- NdSeF (P4/nmm), (100) surface, 6.0 Å film: DFT-PBEsol max. atomic spin moment m$_{s}$ 3.032 Bohr magnetons
- FeWO$_{4}$Cl (P4/nmm), atomically thin sheet, 1 layer: hybrid DFT (HSE06) (remark: not the ground state) EA 5.8 eV
- La2C2O (C2/c): SevenNet-l3i5 (machine-learned potential) volume 19 Å³ per atom
- FeRh4ZnIn2 (P4/mmm), neutral In vacancy (site 1 of 2), 32-atom cell: PBEsol+DMFT long-time d-shell moment in the paramagnet (maximum over sites) 3.024 Bohr magnetons, max. instantaneous d moment 3.147 Bohr magnetons
- Zr$_{3}$Cu$_{4}$Al$_{2}$ (C2/m): MGGAC calculated band gap 0.0 eV
- Ga2SbAs (Cm): DFT-PBEsol excess enthalpy over a mechanical mixture of P63mc GaAs and P63mc GaSb 30.20 meV/atom
- NaAuSe2 (P21/c), neutral Au vacancy, 32-atom cell: hybrid DFT (HSE06) calculated maximum bandgap in the neighbourhood of the Fermi energy 0.592 eV, calculated highest occupied to lowest unoccupied eigenvalue gap 0.389 eV, net μ$_{spin}$ per cell 1 Bohr magnetons, max. atomic spin moment m$_{s}$ 0.250 Bohr magnetons
- AgAl (P2$_{1}$/m): hybrid DFT (HSE06) (remark: doubtful: it includes the strain energy of another functional's geometry) E$_{f}$ 0.0 eV per atom
- Hf$_{2}$Fe$_{2}$IrRhAlIn (I2$_{1}$2$_{1}$2$_{1}$): rev-vdW-DF2 (remark: doubtful: it includes the strain energy of another functional's geometry) excess enthalpy over a mechanical mixture of P-4m2 Hf$_{2}$Fe$_{2}$IrRhAl$_{2}$ and P-4m2 Hf$_{2}$Fe$_{2}$IrRhIn$_{2}$ 3.017 meV/atom
- HfNb$_{2}$VC$_{4}$ (I4/mmm): hybrid DFT (HSE06) density of states within about 0.4 eV of the Fermi energy 0.317 states/eV per atom
- MoVS$_{3}$Se, I-for-S substitution (I$_\text{S}$) (site 2 of 3) in a sheet, 5.56% I: r2SCAN+SOC (remark: doubtful) workfunction 6.0 eV
- (110)-oriented Ti$_{4}$AlSb surface (C2/m), 6.8 Å film: DFT (r2SCAN) density of states within about 0.2 eV of the Fermi energy 1.031 states/eV per atom
- (100)-oriented LaPdAuSn$_{2}$ surface (P4/nmm), 6.9 Å film: r2SCAN+SOC (remark: doubtful: it includes the strain energy of another functional's geometry) γ$_{surf}$ 1.0 J/m²
- SO3 (P21/c), V substituting for S, 1 in 8: rVV10 energy of substitution -2.9 eV
- (11-20)-oriented HfWN surface (P3m1), 4.7 Å film: MS1 density of states within about 0.2 eV of the Fermi energy 0.522 states/eV per atom
- TaTiW$_{2}$Mo$_{2}$ (I4/mmm): hybrid DFT (HSE06) calculated band gap 0.0 eV
- Cu2ZnSnS4 (I-42m), W substituting for Sn, 1 in 5: hybrid DFT (HSE06) unit-cell edge length a 5.425 Å, c 10.89 Å, mean distance between the dopant and its 4 nearest neighbours 2.310 Å, per-atom volume change ΔV/V$_{0}$ -0.776 %
- SrPd2In (R-3m): hybrid DFT (HSE06) density of states within about 0.4 eV of the Fermi energy 0.408 states/eV per atom
- NaAu$_{3}$TiTe$_{4}$ (P-43m), Se-for-Te substitution (Se$_\text{Te}$), 12.5% Se: hybrid DFT (HSE06) unit-cell edge length a 6.454 Å, mean distance between the dopant and its 5 nearest neighbours 2.653 Å, per-atom volume change ΔV/V$_{0}$ -2.169 %
- Ti2Pt3Zn2 (R-3m): optB88-vdW density of states within about 0.2 eV of the Fermi energy 0.561 states/eV per atom
- Ga2PAs (Cm), under +2% of biaxial strain in the (010) plane ({110} on the underlying cubic axes): DFT-PBEsol calculated maximum bandgap in the neighbourhood of the Fermi energy 0.659 eV, calculated highest occupied to lowest unoccupied eigenvalue gap 0.659 eV [measured: unstrained Ga2PAs (alloy, F-43m): band gap 2.0 eV (300 K)]
- BaFeRhAs2 (I-4m2), (100) surface, 4.0 Å film: DFT-PBEsol max. atomic spin moment m$_{s}$ 2.199 Bohr magnetons
- Zn4CsP3 (P4/mmm, No. 123): DFT (r2SCAN) unit-cell edge length a 4.059 Å, c 10.41 Å [measured: a = 4.085, c = 10.333 Å (200 K, diffraction)]
- orthorhombic BaSi$_{2}$: HISS calculated maximum bandgap in the neighbourhood of the Fermi energy 1.429 eV, calculated highest occupied to lowest unoccupied eigenvalue gap 1.429 eV [measured: band gap 1.3 eV]
- TlCrO$_{2}$Cl$_{2}$ (Pmm2): rVV10 (remark: doubtful: the gap is so narrow that the bands may be crossed or inverted) calculated band gap 0.0 eV
- HgGaTeI (P3m1), atomically thin sheet, 1 layer: rVV10 (remark: doubtful) EA 4.3 eV
- Nb$_{2}$Mo$_{2}$S$_{7}$Se (P3m1), neutral S vacancy (V$_\text{S}$) (site 6 of 7), 36-atom cell, from the pure elements: HSE06+D3(BJ) (remark: doubtful: it includes the strain energy of another functional's geometry) formation energy E$_{f}$ 4.1 eV
- Nb$_{2}$CN (P3m1): hybrid DFT (HSE06) density of states within about 0.4 eV of the Fermi energy 0.299 states/eV per atom
- SrMg$_{3}$Hf$_{2}$Zr$_{2}$Sb$_{8}$ (C2/m): DFT (r2SCAN) excess enthalpy over a mechanical mixture of P2/m Mg$_{2}$HfZrSb$_{4}$ and P2/m Sr$_{2}$HfZrSb$_{4}$ 31.33 meV/atom
- W5As4, (110) film, about 14 Å thick, with Sb for the outermost As: hybrid DFT (HSE06) density of states within about 0.2 eV of the Fermi energy 0.383 states/eV per atom
- (010)-oriented CaYIr$_{2}$Ga surface (Imm2), 8.6 Å film: hybrid DFT (HSE06) (remark: doubtful) workfunction 3.4 eV
- (10-10)-oriented MgSc$_{4}$PtCu$_{2}$ surface (R-3m), 6.7 Å film: WC (remark: doubtful: it includes the strain energy of another functional's geometry) γ$_{surf}$ 1.6 J/m²